Lattice constant a: theory against experiment

Ti3Co5B2 (P4/mbm)
- calculated, r²SCAN: 8.353 Å
- calculated, PBE: 8.441 Å
- experiment: 8.489 Å (298 K)

LiBeSb (P63mc)
- calculated, r²SCAN: 4.167 Å
- calculated, PBEsol: 4.138 Å
- experiment: 4.154 Å (diffraction)
- experiment: 4.15 Å (experimental value quoted from the ICSD)

LiTlO2 (I41/amd)
- calculated, r²SCAN: 4.574 Å
- experiment: 4.547 Å (β, tetragonal α-LiFeO2 type, X-ray diffraction)

KUO3 (Pm-3m)
- calculated, PBEsol: 4.285 Å
- experiment: 4.29 Å (perovskite)
- experiment: 4.293 Å (powder, diffraction)

L12 La3In
- calculated, r²SCAN: 5.076 Å
- calculated, PBE: 5.077 Å
- experiment: 5.079 Å (cubic Cu3Au type, powder X-ray diffraction)

tetragonal CsO2 (I4/mmm)
- calculated, r2SCAN+D3: 4.381 Å
- calculated, PBEsol: 4.323 Å
- calculated, vdW-DF-cx: 4.342 Å
- calculated, LDA: 4.203 Å
- calculated, optB86b-vdW: 4.339 Å
- experiment: 6.25 Å (C11, CaC2 type, face-centred tetragonal cell)
- experiment: 4.477 Å (293 K, diffraction)

MgCo (Fd-3m)
- calculated, PBEsol: 11.2 Å
- calculated, r²SCAN: 11.35 Å
- experiment: 11.434 Å (diffraction)

LaIr2Si2 (I4/mmm)
- calculated, PBEsol: 4.102 Å
- calculated, PBE: 4.137 Å
- experiment: 4.094 Å (diffraction)
- experiment: 4.111 Å (ThCr2Si2-type (low-temperature polymorph), 300 K, powder XRD)